## La3RhPt2In3 in P-62m, (10-10) surface, 6.6 Å film
HSE06 results
theoretical electronic band gap: 0.00 eV

## gamma′-GaSe in R3̄m
PET-OMat-S+D3(BJ) (machine-learned potential) results
volume: 24.6 A^3/atom
measured: GaSe (P63/mmc): volume = 24.13 Å³/atom (diffraction)